Calculated properties

formula  space group  system  method  remark  result  expt.
IrCu₅Al₄  C2/m, no. 12  -  DFT (PBEsol)  -  lattice parameter a 11.95 angstrom; b-axis length 3.985 angstrom; c-axis lattice parameter 6.890 angstrom; density ρ 7.539 g/cm³; average nearest-neighbour interatomic distance 2.424 angstrom; lattice parameter β (conventional cell) 123.9 °  -
WSi₂C₃  P3m1, no. 156  B replacing C (B_{C}) (site 4 of 6), 1 out of 24  DFT (PBE)  -  lattice parameter a 3.122 angstrom; c-axis lattice parameter 16.30 angstrom; mean distance between the dopant and its 4 nearest neighbours 1.920 angstrom; change in average atomic volume 0.951 %  -
ordered Sn₀.₁₂₅Ge₀.₈₇₅  Amm2, no. 38  -  DFT (PBEsol)  -  lattice parameter a 4.099 angstrom; b-axis length 8.195 angstrom; c-axis lattice parameter 11.61 angstrom  -
Ti₂TaMo₃  Cmmm, no. 65  -  DFT (PBEsol)  -  lattice parameter a 3.176 angstrom; b-axis length 4.592 angstrom; c-axis lattice parameter 12.96 angstrom; density ρ 9.920 g/cm³; average nearest-neighbour interatomic distance 2.666 angstrom; shortest nearest-neighbor distance 2.640 angstrom  -
beta-titanium  -  -  DFT (PBEsol)  -  lattice parameter a 3.204 angstrom; density ρ 4.834 g/cm³; average nearest-neighbour interatomic distance 2.775 angstrom; average distance d_avg from Ti to the 8 nearest atoms 2.775 angstrom  a = 3.32 Å (bcc), density 4.4 g/cm³ (β, bcc, high-temperature phase)
strontium titanium trioxide  P4/mmm, no. 123  N replacing O (N_{O}) (site 2 of 2), 8.33% N doping, +1% biaxial strain in the (001) plane  DFT (PBEsol)  -  lattice parameter a 3.935 angstrom; c-axis lattice parameter 3.901 angstrom; mean distance between the dopant and its 2 nearest neighbours 1.944 angstrom; change in average atomic volume 0.830 %  -
chalcopyrite copper indium selenide  I-42d, no. 122  Ga replacing In (Ga_{In}), 1 out of 8  DFT (PBEsol)  -  lattice parameter a 5.748 angstrom; c-axis lattice parameter 11.54 angstrom; mean distance between the dopant and its 4 nearest neighbours 2.464 angstrom; change in average atomic volume -1.336 %  -
NiPS3  C2/m  -  PBE+D3(BJ)  not the ground state  lattice parameter a 5.763 angstrom; b-axis length 9.972 angstrom; c-axis lattice parameter 6.454 angstrom; density ρ 3.489 g/cm³; average nearest-neighbour interatomic distance 2.120 angstrom; lattice parameter β (conventional cell) 107.4 °  a = 5.808, b = 10.095, c = 6.63 Å (powder X-ray diffraction, on the paper's own axes)
Na₃AgIn₂  Fd-3m, no. 227  Zn replacing Ag (Zn_{Ag}), 1 out of 4  r2SCAN meta-GGA  -  lattice parameter a 13.62 angstrom; mean distance between the dopant and its 6 nearest neighbours 2.910 angstrom; change in average atomic volume -0.345 %  -
RbAuI₃  C2/m, no. 12  -  r2SCAN meta-GGA  -  lattice parameter a 13.52 angstrom; b-axis length 7.998 angstrom; c-axis lattice parameter 8.842 angstrom; density ρ 5.221 g/cm³; average nearest-neighbour interatomic distance 2.864 angstrom; lattice parameter β (conventional cell) 118.0 °  a = 13.447, b = 7.873, c = 8.767 Å (single crystal, 200 K, single-crystal X-ray diffraction, on the paper's own axes)
dipalladium silicide  P-62m, no. 189  Ge replacing Si (Ge_{Si}) (site 1 of 2), 11.1% Ge substitution  DFT (PBEsol)  -  lattice parameter a 6.479 angstrom; c-axis lattice parameter 3.456 angstrom; mean distance between the dopant and its 9 nearest neighbours 2.614 angstrom; change in average atomic volume 0.677 %  -
Lu2Zn17  R-3m  Cd substituting for Zn (10-fold site), 1 in 34  DFT (PBEsol)  -  lattice parameter a 8.785 angstrom; c-axis lattice parameter 12.94 angstrom; mean distance between the dopant and its 10 nearest neighbours 2.655 angstrom; change in average atomic volume 1.564 %  -